First-principles data

Crystal	Space group	System	Method	Remark	Result	experiment
cubic potassium hexafluorosilicate	-	+3% axial strain in the [111] direction	DFT-r2SCAN	-	low-frequency dielectric constant 5	-
orthorhombic Ni₃PtSi₄	Pmc2₁	+1% axial strain in the [100] direction	DFT-PBE	doubtful	ΔE vs. the undeformed cell 0.531 meV atom⁻¹	-
monoclinic Nb₃TaC₂N₂	C2/m	-	SevenNet-0 (machine-learned potential)	-	B0 281 GPa	-
fluorite-type germanium dioxide	-	-	TPSS	doubtful: it includes the strain energy of another functional's geometry	ΔEf -1.1 eV per atom	GeO2 (phase not stated): formation enthalpy -580 kJ/mol (298 K)
monoclinic NiPtIr₂Si₄	Pm	+2.4% [100] uniaxial strain, lateral dimensions fixed	PET-OMat-S (machine-learned potential)	-	ΔE vs. the undeformed cell 8.357 meV atom⁻¹; uniaxial normal stress (compression negative) 7.664 GPa	-
rhombohedral NbTaLiNaO₆	R3	-	DFT-PBEsol	-	hole effective mass mh* harmonically averaged over directions 2.599 mₑ	-
LiTi3S6	P-3m1	+3% biaxial strain in the (0001) plane	DFT (LDA)	-	average DOS within approximately ±0.2 eV of the Fermi level 0.462 states/eV per atom	-
orthorhombic Ag₃Sb	Pmmn	(010) plane strained biaxially by +3%	DFT-PBEsol	-	cell volume per atom 19 Å³/atom	unstrained Ag3Sb (Pmmn): volume 19.03 Å³/atom (diffraction)
K3CoNiO4	Cmcm	-	PBE+U	-	cell volume per atom 17 Å³/atom	-
PI3	R-3	at 8 GPa	rev-vdW-DF2	-	average electron effective mass 0.25 mₑ	-
trigonal Mg₃S₂Se	P3m1	-	DFT-PBEsol	-	frequency of the lowest Γ-point optical mode (negative values denote imaginary frequencies) 35.77 cm-1; mean electronic dielectric constant ε∞ 4.333; static refractive index n(0) averaged over directions 2.082; birefringence n∥ − n⊥ relative to the optic axis 0.027	-
monoclinic Mn₂RuBa₃O₉	Cm	-	PBE+U	-	ΔEf -2.4 eV per atom	-
orthorhombic Zn₆Cu₂Ir₄Gd	Immm	-	PBE+U	-	cell volume per atom 16 Å³/atom	-
LiGaTe2	R-3m	on the lattice of InGaTe2	DFT-PBEsol	-	average DOS within approximately ±0.2 eV of the Fermi level 0.456 states/eV per atom; average Fermi velocity 3.811 10⁵ m/s	-
tetragonal potassium hexachlorostannate	-	-	HSE06@PBE	-	calculated band-gap energy 4.0 eV	-
ZrTi3O8	C222	+1.5% uniaxial strain along [010]	GFN1-xTB (tight binding)	doubtful	hole effective mass mh* harmonically averaged over directions 3.770 mₑ	-
monoclinic Cd₃SSe₂	Cm	-1.5% axial strain in the [001] direction	DFT-r2SCAN	-	cell volume per atom 28 Å³/atom	-
cubic In₃BP₄	P4̄3m	-	GFN1-xTB (tight binding)	-	cell volume per atom 22 Å³/atom	-
HfZrO4	R-3m	-	DFT-PBE	-	ΔEf -3.5 eV per atom	-
tetragonal SnHf₂Sr₃O₉	P4/mmm	strained +3.6% in shear between [110] and [001]	RPBE	-	calculated band-gap energy 2.6 eV	-
rhombohedral HgZn₆Te₇	R3m	-	Stillinger-Weber (force field)	-	elastic stiffness coefficient c44 16.82 GPa; Poisson's ratio (Hill) 0.331; polycrystalline longitudinal sound velocity 3.523 km/s; shear sound speed (polycrystalline) 1.770 km/s; elastic Debye temperature θD 192.2 K	-
tetragonal hafnium oxide	-	+1.5% axial strain in the [001] direction	DFT-PBEsol	-	ΔE vs. the undeformed cell 2.128 meV atom⁻¹; uniaxial normal stress (compression negative) 4.514 GPa	-
hexagonal NbSSe	P6̄m2	+1.5% axial strain in the [11̄00] direction	PBE+D3(BJ)	-	a-axis lattice constant 3.392 Å; unit cell dimension c 12.17 Å; ρ 5.640 g cm⁻³; mean distance to the closest neighbouring atom 2.529 Å; d_min(S–first shell) 2.477 Å; maximum first-shell bond length around sulfur 2.488 Å	-
trigonal Al₈P₂As₃Sb₃	P3m1	-	PET-MAD-S 1.6 (machine-learned potential)	-	cell volume per atom 25 Å³/atom	-